Simulation summary

When Mg4S5O18 in P-1 is calculated with r2SCAN+rVV10, the enthalpy of formation is -2.02 eV per atom.
We ran r2SCAN on PdPtGe in P4/nmm and found that its enthalpy of formation is -0.46 eV per atom.
We ran r2SCAN on LuRhO₃ perovskite and found that its enthalpy of formation is -2.41 eV per atom. When it is measured, the formation enthalpy is -2.45 eV per atom (at 298 K, by a solid-electrolyte electrochemical cell).
When TmFe₂O₄ in R-3m is calculated with r2SCAN, the enthalpy of formation is -2.41 eV per atom.